Computed values

With DFT (PBE), we obtain for Fe10ErSi2 [Immm] a mean atomic volume of 12.5 Å³/atom. With PW91, we obtain for Na3ScAs2 [Cmmm] (at 2 GPa) an electronic DOS in a window of about ±0.2 eV centered on the Fermi energy of 0.324 states/eV per atom. With MACE-MPA-0 (machine-learned potential), we obtain for V2HfH4 [I41/a] ((100)-plane biaxial strain: +2%) a strain-induced change in total energy of 5.217 meV atom⁻¹ and a mean in-plane normal stress in the tension-positive convention of 4.971 GPa. With MACE-MPA-0 (machine-learned potential), we obtain for ordered VNiGe0.25Si0.75 [Pm] (remark: without LO-TO splitting) an ω_max(Γ) of 369 cm-1. Calculations on rock-salt potassium chloride with MACE-MPA-0 (machine-learned potential) (remark: without LO-TO splitting) yield an ω_max(Γ) of 125 cm-1. Measurements on KCl (Fm-3m) find a highest zone-centre phonon of 145.4 cm⁻¹. Calculations on Al2YLaO6 [P4/mmm] with DFT (PBEsol) yield an electron effective mass of 0.49 m_e. Calculations on BiTl2SbTe4 [C2/m] with PET-OMat-S (machine-learned potential) yield a bulk modulus K of 27 GPa. With DFT (r2SCAN), we obtain for VNiK2F8 [P2/c] a maximum spin magnetic moment on a single atom of 1.740 Bohr magnetons.